Simulation summary

formula, symmetry, system, theory, theoretical band gap [eV], experiment
super-tetragonal BiFeO3, -, pressure: 2 GPa, HSE06, 3.4, -
orthorhombic La3Ni4Si4, #71, biaxially strained by -0.5% in the (001) plane, PBEsol, 0.0, "unstrained La3Ni4Si4 (Immm): band gap 0 eV (a metal, no gap)"
α-Li3N, -, "+3% (10-10) biaxial strain, out-of-plane dimension fixed", GW (G₀W₀@PBE), 1.6, "unstrained Li3N (hexagonal alpha-Li3N, P6/mmm): band gap 2.18 eV (single crystal, optical measurement)"
tetragonal Ba4ScSbTa2O12, #123, "ε_[110] = +1%, uniaxial", r²SCAN, 0.0, -
Hf2SnSiO8, I-4m2, -, HSE06@PBE, 5.1, -
cubic NiCu2Al, #216, -, PBE, 0.0, -
tetragonal Ca3PbF8, #123, [110]–[001] shear strain: +3.6%, LDA, 4.5, -
tetragonal Cs2PdI6, #139, -, PBE, 0.2, -